Computed values

1. GeSi3C3Sn [Amm2]: DFT (r2SCAN) electronic density of states near the Fermi level (within about 0.2 eV) 0.079 states/eV per atom
2. Mg₄Zn₂S₄TeSe [#8], +4.5% shear, axes [001] and [010]: hybrid DFT (HSE06) (remark: without LO-TO splitting) highest optical phonon frequency at Γ 350 cm⁻¹
3. Tl₃In₂Cl₂Br₃ [#8], ε_biax = -1.2% in the (001) plane: hybrid DFT (HSE06) distance from In to its farthest first-shell neighbor 3.373 Å, strain perpendicular to the (001) plane 1.302 %
4. WCo2GeSi2 [P4mm]: DFT (PBEsol) lowest optical phonon frequency at Γ (imaginary shown as negative) 82.30 cm⁻¹
5. MgCd₃S₂Se₂ [#160]: DFT (r2SCAN) lowest optical phonon frequency at Γ (imaginary shown as negative) 29.06 cm⁻¹
6. In2Al2PAs3 [P3m1], -1.2% biaxial strain in the (10-10) plane: DFT (r2SCAN) computed electronic band gap 1.33 eV
7. HfV2S2Se3Te [Cm]: optPBE-vdW magnetic moment per atom 0.22 μ_B/atom
8. NbW₂Mo₃ [#38]: HISS atomic volume 15.8 Å³/atom
9. GaRhF₆ [#148]: hybrid DFT (HSE06) atomic volume 12.1 Å³/atom
10. CdHgZn₃Se₅ [#160]: DFT (PBEsol) lowest optical phonon frequency at Γ (imaginary shown as negative) 21.88 cm⁻¹, in-plane (⊥ c) lattice thermal conductivity at 300 K 2.717 W m⁻¹ K⁻¹
11. Cr₂Co [#227]: PET-MAD-S 1.6 (machine-learned potential) lowest optical phonon frequency at Γ (imaginary shown as negative) 144.4 cm⁻¹
12. Ba₅Sb₂P₂ [#9]: DFT (PBEsol) ΔEf -1.06 eV per atom
13. germanium oxide [#36]: DFT (LDA) atomic volume 10.5 Å³/atom; vs experiment: GeO2 (P42/mnm): volume = 9.21 Å³/atom (diffraction)
14. NaLaTe2 [R-3m]: hybrid DFT (HSE06) (remark: without LO-TO splitting) highest optical phonon frequency at Γ 156 cm⁻¹
15. Mg₂Zn₃CdSe₆ [#1]: DFT (r2SCAN) incompressibility 57 GPa
16. KInO₂ [#194], (112̄0)-plane biaxial strain: +2%, cell clamped out of plane: DFT (PBEsol) computed smallest direct gap 2.089 eV